Computed values

Formula, Space group, Theory, Remark, Result, experimental value
Ag2CdGeTe4, I-4, G0W0 with the Wannier-Mott model (from r2SCAN), with the binding by the Wannier-Mott model, calculated G0W0+BSE optical gap 0.78 eV; lowest zero-momentum exciton energy E_X (G0W0/BSE) 0.78 eV, -
KNbWO6, Ima2, G0W0 with the Bethe-Salpeter equation (from r2SCAN), -, calculated G0W0+BSE optical gap 3.99 eV; lowest zero-momentum exciton energy E_X (G0W0/BSE) 3.99 eV; calculated binding energy of the exciton associated with the optical gap 0.94 eV, -
BaBS₃, P1, G0W0 with the Bethe-Salpeter equation (from r2SCAN), -, calculated G0W0+BSE optical gap 2.76 eV; lowest zero-momentum exciton energy E_X (G0W0/BSE) 2.79 eV; calculated binding energy of the exciton associated with the optical gap 0.42 eV, -
Ba3Sc2O6, I4/mmm, G0W0 with the Bethe-Salpeter equation (from r2SCAN), -, calculated G0W0+BSE optical gap 3.25 eV; lowest zero-momentum exciton energy E_X (G0W0/BSE) 3.25 eV; calculated binding energy of the exciton associated with the optical gap 0.55 eV, -
AsPO₅, P2₁2₁2₁, G0W0 with the Bethe-Salpeter equation (from r2SCAN), -, calculated G0W0+BSE optical gap 5.04 eV; lowest zero-momentum exciton energy E_X (G0W0/BSE) 5.06 eV; calculated binding energy of the exciton associated with the optical gap 0.87 eV, -
Tl2SnO3, Pnma, G0W0 with the Wannier-Mott model (from r2SCAN), "estimated for the indirect exciton, with the direct one at 2.53 eV, and with the binding by the Wannier-Mott model", calculated G0W0+BSE optical gap 2.22 eV, -
KPbBP₂O₈, Cc, G0W0 with the Bethe-Salpeter equation (from r2SCAN), -, calculated G0W0+BSE optical gap 6.31 eV; lowest zero-momentum exciton energy E_X (G0W0/BSE) 6.38 eV; calculated binding energy of the exciton associated with the optical gap 1.31 eV, -
K₂SeO₄, P2₁/c, G0W0 with the Bethe-Salpeter equation (from r2SCAN), -, calculated G0W0+BSE optical gap 3.46 eV; lowest zero-momentum exciton energy E_X (G0W0/BSE) 3.50 eV; first singlet exciton binding energy using G0W0 levels 1.27 eV, -
silver titanium oxide Ag₂TiO₃, C2/c, G0W0 with the Bethe-Salpeter equation (from r2SCAN), -, calculated G0W0+BSE optical gap 2.31 eV; lowest zero-momentum exciton energy E_X (G0W0/BSE) 2.31 eV; calculated binding energy of the exciton associated with the optical gap 0.33 eV, -
magnesium cadmium oxide MgCd₄O₅, I4̄, G0W0 with the Wannier-Mott model (from r2SCAN), with the binding by the Wannier-Mott model, calculated G0W0+BSE optical gap 1.61 eV; lowest zero-momentum exciton energy E_X (G0W0/BSE) 1.61 eV, -
Ti₃GeO₈, Immm, G0W0 with the Bethe-Salpeter equation (from r2SCAN), -, calculated G0W0+BSE optical gap 2.90 eV; lowest zero-momentum exciton energy E_X (G0W0/BSE) 2.90 eV; calculated binding energy of the exciton associated with the optical gap 0.25 eV, -
monoclinic Li₂SnO₃, -, G0W0 with the Bethe-Salpeter equation (from r2SCAN), "estimated for the indirect exciton, with the direct one at 5.62 eV", calculated G0W0+BSE optical gap 5.50 eV, -
tetragonal double perovskite Ba₂HoTaO₆, -, G0W0 with the Bethe-Salpeter equation (from r2SCAN), 4f levels left out, calculated G0W0+BSE optical gap 4.92 eV; lowest zero-momentum exciton energy E_X (G0W0/BSE) 4.95 eV; calculated binding energy of the exciton associated with the optical gap 0.69 eV, -
scandium indium telluride ScInTe₃, R3m, G0W0 with the Wannier-Mott model (from r2SCAN), "estimated for the indirect exciton, with the direct one at 1.61 eV, and with the binding by the Wannier-Mott model", calculated G0W0+BSE optical gap 1.50 eV, -
potassium chloride KCl, -, G0W0 with the Bethe-Salpeter equation (from r2SCAN), -, calculated G0W0+BSE optical gap 7.50 eV; lowest zero-momentum exciton energy E_X (G0W0/BSE) 7.50 eV; calculated binding energy of the exciton associated with the optical gap 1.10 eV, band gap = 8.5 eV
NaGaSi₂O₆, C2/c, G0W0 with the Bethe-Salpeter equation (from r2SCAN), -, calculated G0W0+BSE optical gap 7.31 eV; lowest zero-momentum exciton energy E_X (G0W0/BSE) 7.40 eV; calculated binding energy of the exciton associated with the optical gap 0.63 eV, -